Simulation summary

Task: estimate the r2SCAN+D3(BJ)-ATM+SOC result for the (11-20) surface of Na2ThF6 in P-31m (11.3 Å film).
Answer: theoretical direct gap E_g,dir 6.930 eV

Task: estimate the HISS result for a (110)-oriented CaPtP surface in Pmc2_1 (thickness t = 7.7 Å).
Answer: theoretical direct gap E_g,dir 0.432 eV

Task: estimate the HSE03 result for MgLu2TiO6 in P2_1/c.
Answer: theoretical direct gap E_g,dir 4.976 eV

Task: estimate the PBEsol result for Ac2S2Te in P-3m1.
Answer: theoretical direct gap E_g,dir 2.479 eV

Task: estimate the GW (G₀W₀@r2SCAN) result for a (110)-oriented dizinc stannate surface in Cmmm (thickness t = 9.6 Å).
Answer: theoretical direct gap E_g,dir 3.890 eV

Task: estimate the HSE12 result for a (11-20)-oriented ordered Mg0.5Zn0.5S surface in P3m1 (thickness t = 3.9 Å).
Answer: theoretical direct gap E_g,dir 4.788 eV

Task: estimate the HSEsol result for a (100)-oriented ordered CdS0.5Te0.5 surface in Pmn2_1 (thickness t = 8.7 Å).
Answer: theoretical direct gap E_g,dir 2.323 eV

Q: What does HSE06 give for a (010)-oriented ordered RbAuSe0.5Te0.5 surface in Amm2 (thickness t = 14.0 Å) (remark: doubtful: the cells may differ in a second way, such as a distortion that only some of them made, so their differences needn't come from the stated change)?
A: The theoretical direct gap E_g,dir is 2.577 eV.

Q: What does HSE06 give for a (11-20)-oriented ordered Mg0.25Hg0.75S0.75Se0.25 surface in R3m (thickness t = 8.3 Å)?
A: The theoretical direct gap E_g,dir is 1.896 eV.

Task: estimate the HSE12s result for the (110) surface of AlN in P42/mnm (9.4 Å film).
Answer: theoretical direct gap E_g,dir 3.692 eV
Measurements on AlN (F-43m) find a smallest direct gap of 5.93 eV (film, spectroscopic ellipsometry).

Q: What does HISS give for a (001)-oriented LiGaSi2O6 clinopyroxene surface in C2/c (thickness t = 5.0 Å)?
A: The theoretical direct gap E_g,dir is 4.600 eV.

Q: What does HSEsol+SOC give for a (110)-oriented Zr2Pt2GaBi surface in I-42d (thickness t = 8.9 Å) (remark: doubtful: the gap is so narrow that the bands may be crossed or inverted)?
A: The theoretical direct gap E_g,dir is 0.197 eV.